DFT results

formula; symmetry; case; method; remark; result; experimental value
single gas-phase pair of neutral H and Y atoms; -; lowest electronic state found, positive if the Y end is positive; scalar-relativistic r2SCAN; -; "μ at 0.6 Å separation 0.63 D; μ at 0.7 Å separation 0.89 D; μ at 0.8 Å separation 1.08 D; μ at 0.9 Å separation 1.16 D; μ at 1 Å separation 1.13 D; μ at 1.1 Å separation 1.03 D"; -
non-crystalline HfO₂ with 6.7 surface OH groups per square nanometer; -; "reaction O-H* + Hf(MeCp)2Me2 → O-Hf(MeCp)2Me* + CH4 (Hf(MeCp)2Me2 = dimethylbis(methylcyclopentadienyl)hafnium) at a full inhibitor layer of bis(dimethylamino)dimethylsilane (bound by SiMe2(NMe2)2 + H* → SiC4H12N* + C2H7N; 1.7 per nm²), 1.19 nm² cell"; r2SCAN+rVV10; "not checked against measurements; crowded by its periodic images; one patch of a glass that a learned potential made"; activation barrier from the adsorbed state 1.69 eV; -
SrGa₂H₂; P3̄m1, no. 164; r2SCAN structure; LAK + Boltzmann transport with a constant relaxation time; "the same calculation in r2SCAN missed its lab check on Hall coefficients for a constant mean free path; its Fermi surface is small, so slight doping could change this greatly; the mean Hall coefficient's sign depends on the scattering that is assumed"; "ordinary R_H (B ∥ a, B → 0, 295 K) -50.3 ×10⁻¹⁰ m³/C; ordinary Hall coefficient R_0 in the low-field limit (T = 295 K, H ∥ c, negative for electrons) 420 ×10⁻¹⁰ m³/C; ordinary Hall coefficient R_0 in the weak-field limit at 295 K, averaged over directions (negative for electron-like carriers) 106 ×10⁻¹⁰ m³/C"; -
hydrogen interstitial (H_i) in a-In-Ga-Zn-O with In:Ga:Zn = 2:1:1; -; Fermi level at the conduction band minimum, against ½H2; HISS; "a learned potential made the glass; not checked against measurements; some of its traps are shallow in r2SCAN, and may ionise in a larger cell"; standard deviation of the formation energy over sites, charge state -1 0.45 eV; -
wurtzite-type GaN(0001) capacitor with Nb-terminated NbN(111) electrodes at zero bias; -; 8 cation planes thick, rock-salt NbN strained to fit the film, single domain; r2SCAN+rVV10; "not checked against measurements; an interface reacted"; strain normal to the interface at the film's mid-thickness, taking bulk with the same in-plane lattice as zero -0.2 %; -
MoSi2; I4/mmm; off-center Cl on Mo's site; r2SCAN + defect scattering theory; "not checked against measurements; only the initial slope, as a whole at.% may add far less"; "isotropic average of the dilute-limit defect resistivity per at.% 121 μΩ cm per at.%; residual resistivity increase per at.% of defects along [100], dilute limit 164 μΩ cm per at.%; out-of-plane (c-axis) residual resistivity per at.%, dilute limit 36.1 μΩ cm per at.%"; -
wurtzite AlN; P63mc; B on Al's site next to a vacancy of N, charge +1; DFT (r2SCAN); the vacancy's electrons may be shared out unevenly; "average net Bader charge of 3 nitrogen atoms at a distance of 2.0 Å from the defect centre -2.35 e; average Bader charge of 2 Al atoms 2.6 Å from the defect center (lower-valued of 2 types at that distance) 1.83 e; net Bader charge of one aluminum atom located 2.6 Å from the center of the defect, for the higher-valued of 2 kinds of site there 1.99 e; net atomic charge from Bader analysis for one Al atom 2.8 Å from the center of the defect 2.40 e; net atomic charge from Bader analysis for one N atom 2.9 Å from the center of the defect -2.39 e; net atomic charge from Bader analysis for one Al atom 3.1 Å from the center of the defect 2.40 e"; -
polar orthorhombic (Pca21) Hf0.5Zr0.5O2 with La on 6.25% of the cation sites and compensating vacancies on 1.56% of the O sites; -; (001) film at -1% biaxial strain, one quasi-random Hf15Zr15La2O63 cell, uniform polarization reversal with oxygen crossing the cation planes, through Pbcm; r2SCAN+rVV10; not checked against measurements; "energy barrier for polarization reversal 135.5 meV per formula unit; end-point energy difference of the switching path (final minus initial) at fixed dopant arrangement 4.9 meV per formula unit; P_sp (half the switching charge along c) 64.7 μC cm⁻²"; -
amorphous In2O3; -; O atom (neighbours In at 2.04 Å (which has 4 O), In at 2.09 Å (5 O), In at 2.14 Å (4 O)), defect-free, quenched sample 3, 1 eV broadening, energy scale calibrated to ZnO's measured peak; r2SCAN with a full core hole; "not checked against measurements; a learned potential made the glass"; "σ_peak (O K-edge absorption, 1st of 4 peaks) 0.91 Mb; σ_abs at O K-edge peak 2 of 4 0.89 Mb; O K-edge absorption cross section at the 3rd of 4 peaks 0.58 Mb; cross section at the 4th of 4 maxima in the O K-edge XANES 0.33 Mb"; -
the reaction MoOI* → MoI* + O* on Si-terminated Mo3Si(110); -; -; rev-vdW-DF2; this method missed its lab check; activation barrier relative to the adsorbed reactant 1.02 eV; -
ZnInGaO₄; R3m, no. 160; lanthanum replacing zinc, ordered model, charge +1, no free-carrier scattering, averaged over directions; HSE06 (partly with r2SCAN force constants) + T-matrix and Boltzmann transport; "the same calculation in r2SCAN missed its lab check on dopants that give free carriers; the defect's scattering is probably a little low; the real, disordered material conducts heat much less well"; "defect concentration for a 10% reduction in lattice thermal conductivity at 300 K 7.3e+18 cm^-3; defect concentration for a 50% reduction in lattice thermal conductivity at 300 K 2e+20 cm^-3"; -
IrAl; Pm3̄m, no. 221; free-standing wire, 0.44 nm across and running along [111],, 6 atoms per repeat, as Al3Ir3; DFT (r2SCAN); "this method missed its lab check on elements' work functions; magnetic here, unlike the bulk, perhaps spuriously"; Φ 4.73 eV; -
Si-N bond scission by aqueous H₃PO₄ in Si(OH)F₂-NHSiH₃ (a model cluster for Si3N4); -; 3 further explicit waters, etchant at 1 mol/L, associative path; r2SCAN-D4/SMD//B3LYP-D4; "this method missed its lab check; the change with temperature is unreliable; ωB97M-V's Si-N barriers are far below those from measured etch rates"; "log10 of the reaction rate per bond in 1/s from the Eyring equation at 80 °C with 1 M etchant 7.6; log10 of the reaction rate per bond in 1/s from the Eyring equation at 160 °C with 1 M etchant 6.7"; -
In-Ga-Zn oxide (amorphous, 1:3:2 metal atomic ratio); -; O atom (bonded to 2 Ga and 1 Zn at 1.85 to 1.96 Å), defect-free, quenched sample 3; LAK on r2SCAN geometries; "such values missed their lab check; a learned potential made the glass"; C_Q(¹⁷O) 3.55 MHz; -
gas-phase reaction GeMe3(OtBu) → GeMe3(OH) + Me2C=CH2; -; -; transition-state theory on r2SCAN-D4//PBE0-D3(BJ); not checked against measurements; "common logarithm of the unimolecular rate coefficient in the high-pressure limit (s⁻¹), 200 °C -10.7; common logarithm of the unimolecular rate coefficient in the high-pressure limit (s⁻¹), 300 °C -6.4; common logarithm of the unimolecular rate coefficient in the high-pressure limit (s⁻¹), 400 °C -3.4"; -
Magnéli phase V₅O₉; -; -; rev-vdW-DF2; open d shells are described poorly without a U; mean atomic volume 10.0 Å^3/atom; volume 10.00 Å³/atom (diffraction)
imidazole adsorbed on bare Cu2O(111); -; coverage 0.81 per nm², intact; HSE06-D3//r2SCAN+rVV10; -; E_slab+ads − E_slab − E_ads,free -2.03 eV; -
gaseous Ni(allyl); -; name: (allyl)nickel; B2GP-PLYP-D3(BJ)//ωB97X-D3(BJ); not checked against measurements; "vertical ionization potential 6.99 eV; adiabatic ionisation energy 6.29 eV; VEA 0.67 eV; adiabatic EA 0.69 eV; VDE of the anion 0.76 eV"; -
surface reaction Ru(C₂H₅)* + O* ⟶ Ru(C₂H₄)* + OH* on the Ru(0001) slab; -; -; harmonic transition-state theory on RPBE//rev-vdW-DF2; -; "log10(k_f/s⁻¹) at 200 °C, per site at unit coverages 1.6; log10(k_f/s⁻¹) at 300 °C, per site at unit coverages 3.5; log10(k_f/s⁻¹) at 400 °C, per site at unit coverages 4.9; base-10 logarithm of the per-site reverse rate constant in s⁻¹ at 300 °C and unit coverages 11.2"; -
low quartz (SiO₂); -; aluminum-arsenic pair (Al(Si)–As(Si)), charge +1, spin 1/2, about C1 symmetry, nucleus: O with 1 Si at 1.68 Å and 1 Al at 1.81 Å, with the most spin; r2SCAN on HSE06 geometries; HSE06, which gave the structure, may spread the hole too far; "¹⁷O quadrupolar coupling constant C_Q -7.69 MHz; atomic spin population (Voronoi partitioning) 0.529 electrons"; -
Si₂₇C₁₈O₄₅H₅₄ model of porous organosilicate glass (SiCOH) with two methyls for every three silicon atoms; -; one CO2 molecule, at one cell's lowest site, centred 2.64 Å from the nearest atom of the undisturbed glass, closest contact O to H 2.58 Å; r2SCAN on r2SCAN+rVV10 geometries; "not checked against measurements; the glass is a bond-switching model"; E(host + dissolved gas) − E(host) − E(free gas) -0.18 eV; -
epitaxial Ta strained to the in-plane lattice of Pt(111); -; -; rev-vdW-DF2; the same calculation in r2SCAN+rVV10 missed its lab check on wetting; "film growth energy per atom for ML 1 with unstrained bulk metal as the reference (negative sign = wetting) -0.04 eV; differential formation energy per atom of monolayer 2 (reference: unstrained bulk metal) -0.06 eV; differential formation energy per atom of monolayer 3 (reference: unstrained bulk metal) 0.23 eV; Δγ = (E_ML/sub − E_sub − N E_bulk)/A -0.10 J/m2; energy released per atom on forming the first monolayer from free gas-phase atoms (positive if exothermic) 8.30 eV; burial energy per atom of the first monolayer, below the substrate's top layer -1.43 eV"; -
gas-phase dissociation GeMe3(CH2tBu) → GeMe3 + CH2tBu; -; -; r2SCAN-D4//ωB97X-D3(BJ); not checked against measurements; BDE at 0 K 3.00 eV; -
NO_Te defect in free-standing single-layer 2H-MoTe₂; -; -; hybrid DFT (HSE06); "may be a broken-symmetry spin state; such sites, shapes and spins missed their lab check"; total magnetic moment (spin only) in charge state -1 0.0 Bohr magnetons; -